DFT results

rhombohedral RuIrInSn3 (R3m, No. 160)
functional: DFT-r2SCAN
cell volume per atom: 21 Å3/atom

cubic Ca3In (Pm-3m, No. 221)
functional: DFT-r2SCAN
cell volume per atom: 33 Å3/atom

Na5Hf2F13 (C2/m)
functional: DFT-r2SCAN
cell volume per atom: 13 Å3/atom
experiment: volume 13.40 Å³/atom (293 K, diffraction)

Mg3Pd2Au2H2 (I4/mmm)
functional: DFT-r2SCAN
cell volume per atom: 13 Å3/atom